Calculated properties

We ran r²SCAN on NaLiZn2F6 (C2/c) and found that its atomic volume is 13.6 Å³/atom.
We ran r²SCAN on Ba4Pd2Zn (Cm) and found that its atomic volume is 37.5 Å³/atom.
We ran r2SCAN+U+rVV10 on CoPtCl6 (C2/c) and found that its atomic volume is 22.6 Å³/atom.
We ran r²SCAN on Sc6Ni2In (Immm) and found that its atomic volume is 20.5 Å³/atom.
When Zr6NiC4 (Cmcm) is calculated with r²SCAN, the atomic volume is 14.8 Å³/atom.
Measurements on C5H6N2OSe (P21/c) find a volume of 10.35 Å³/atom (120 K, diffraction). When C5H6N2OSe (P21/c) is calculated with r2SCAN+rVV10, the atomic volume is 10.0 Å³/atom.
We ran r2SCAN+rVV10 on Tl4SeS2 (Cmcm) and found that its atomic volume is 29.3 Å³/atom.
We ran r2SCAN+U on CsMo(AsO4)2 (P-1) and found that its atomic volume is 17.4 Å³/atom.
When VMoRh6 (P-6m2) is calculated with r²SCAN, the atomic volume is 13.7 Å³/atom.
When NaCu2(SO4)2(OH)·H2O (Cm) is calculated with r²SCAN, the atomic volume is 9.9 Å³/atom.
We ran r²SCAN on KBa3TaO6 (R-3c) and found that its atomic volume is 17.4 Å³/atom.
We ran r²SCAN on Sc4Bi2PSe (P2/m) and found that its atomic volume is 23.1 Å³/atom.